Computed values

With HSE06@PBE, we obtain for a two-dimensional (2D) nanosheet of ordered Sb$_{2}$S$_{1.5}$Se$_{1.5}$ a computed band gap of 1.62 eV.
Calculations on ordered Ge$_{0.5}$Si$_{0.5}$O$_{2}$ (R-3m) with HSE06@PBE yield a computed band gap of 5.62 eV.
With HSE06@PBE, we obtain for a sheet of Bi2Te2O a computed band gap of 1.45 eV.
With DFT (PBE), we obtain for Ag$_{6}$AlSn (Pmm2) a computed band gap of 0.00 eV.
Calculations on tetradymite-type Sb2SeTe2 (R-3m) (+2% biaxial strain in the (0001) plane, other dimensions held) with DFT-LDA yield a computed band gap of 0.00 eV. In experiments on unstrained Sb2SeTe2 (R-3m), the band gap is 0.34 eV (296 K, optical transmission).
Calculations on 14H-silicon carbide with HSE06@PBE yield a computed band gap of 2.75 eV. In the lab, SiC (6H, P63mc) shows a band gap of 3.02 eV (298 K).
With DFT (PBE), we obtain for A15 Nb$_{3}$Ga (-1.5% axial strain in the [001] direction) a computed band gap of 0.00 eV. Experimentally, unstrained Nb3Ga (Pm-3n) has a band gap of 0 eV (a metal, no gap).
With HSE06@PBE, we obtain for ordered Mg$_{0.5}$Hg$_{0.5}$F$_{2}$ (Cmmm) (+1.6% biaxial strain in (100), no Poisson relaxation) a computed band gap of 4.01 eV.